Simulation summary

When YbNbO4 (Cmmm) is calculated with PBE0 (remark: 4f levels left out), the calculated lowest direct bandgap is 4.577 eV. In the lab, YbNbO4 (monoclinic fergusonite, C2/c) shows a band gap of 4.9 eV (powder, UV-vis diffuse reflectance). When In2Ga2As3Sb (R3m) (+0.75% uniaxial strain along [0001]) is calculated with GGA-PBEsol, the atomic volume is 27.0 A^3/atom.